{"compound": "TlAt", "space_group": "Fm-3m, #225", "method": "DD-r2SCANH", "calculated bandgap [eV]": 2.7}
{"compound": "SnGe2Br6", "space_group": "C2/m", "method": "r2SCAN+rVV10", "volumetric mass density [g/cm³]": 4.443, "nearest-neighbor distance averaged over all atoms [angstrom]": 2.820, "cell parameter a [angstrom]": 17.27, "b [angstrom]": 4.079, "unit cell dimension c [angstrom]": 8.017, "interaxial angle β in the conventional cell [deg]": 100.3}
{"compound": "CaSnTeO6", "space_group": "P312", "system": "+1% uniaxial strain along [1-100]", "method": "DFT-PBEsol", "calculated bandgap [eV]": 2.6}
{"compound": "MoTe2", "space_group": "P21/m", "system": "at 0.5 GPa", "method": "rev-vdW-DF2", "mean atomic volume [Å^3/atom]": 25, "observed": "MoTe2 (P63/mmc) at ambient pressure: volume 24.96 Å³/atom (diffraction)"}